Calculated properties

Crystal & Space group & Case & observed & Theory & Remark & Highest Γ-point phonon frequency [cm⁻¹] \\
\hline
trigonal Al2NP & P3m1, #156 & - & - & DFT-LDA & without LO-TO splitting & 657 \\
trigonal ordered Cd0.5Zn0.5S0.5Se0.5 & P3m1, #156 & on the lattice of HgZnSSe & - & GGA-PBEsol & without LO-TO splitting & 271 \\
tetragonal Si3C & P-4m2, #115 & - & - & Tersoff (force field) & without LO-TO splitting & 870 \\
InGaSc2N4 & P3m1 & - & - & r2SCAN meta-GGA & without LO-TO splitting & 673 \\
cubic TiC & - & - & - & r2SCAN meta-GGA & doubtful; without LO-TO splitting & 514 \\
ZrCuSi2 & P4/nmm & -2% biaxial strain in the (001) plane & - & GGA-PBE & without LO-TO splitting & 362 \\
hexagonal IrCuAl6 & P-6m2, #187 & - & - & optB88-vdW & without LO-TO splitting & 379 \\
rhombohedral GeBiSbTe4 & R3m, #160 & - & - & DFT-LDA & without LO-TO splitting & 174 \\
orthorhombic ordered Sn0.25Si0.75O2 & Cmmm, #65 & - & - & GGA-PBEsol & without LO-TO splitting & 893 \\
trigonal ordered Sn0.25Ge0.375Si0.375 & P3m1, #156 & at 4 GPa & - & GGA-PBEsol & without LO-TO splitting & 432 \\
cubic HfPb & Pm-3m, #221 & - & - & GGA-PBE & without LO-TO splitting & 111 \\
monoclinic NiTi2S2Se2 & C2/m, #12 & - & - & SevenNet-0 (machine-learned potential) & without LO-TO splitting & 322 \\
YAl3Ga2N6 & P3m1 & - & - & PET-OMat-S (machine-learned potential) & without LO-TO splitting & 718 \\
tetragonal Cu2ZnSnS4 & I-4, #82 & - & highest zone-centre phonon = 352 cm⁻¹ (single crystal, polarised Raman scattering) & GGA-PBE & without LO-TO splitting & 321 \\
orthorhombic Al3PAs2 & Imm2, #44 & - & - & GFN1-xTB (tight binding) & without LO-TO splitting & 404 \\
1H-CaAlSi & P-6m2, #187 & +1.5% biaxial strain in the (0001) plane, other dimensions held & - & r2SCAN meta-GGA & without LO-TO splitting & 427 \\
orthorhombic Mn2FeCo & Pmm2, #25 & - & - & MEAM (force field) & without LO-TO splitting & 272 \\
cubic perovskite YAlO3 & - & - & - & GGA-PBE & without LO-TO splitting & 753 \\
SnS2 & - & 2D slab, +4.5% biaxial strain in its plane & - & PBEsol+D3(BJ) & without LO-TO splitting & 335 \\
cubic YPtSn & F-43m, #216 & - & - & PET-OMat-S (machine-learned potential) & without LO-TO splitting & 153 \\
Na2Si2O5 & P4/mmm & - & - & SevenNet-l3i5 (machine-learned potential) & without LO-TO splitting & 936 \\
zinc-blende Sn0.5Ge0.5 & - & - & - & GGA-PBE & without LO-TO splitting & 220 \\
In3AlO6 & R3 & - & - & MACE-MPA-0 (machine-learned potential) & without LO-TO splitting & 607 \\
orthorhombic ordered LiSrP0.5As0.5 & Pmm2, #25 & - & - & PET-MAD-S 1.6 (machine-learned potential) & without LO-TO splitting & 404 \\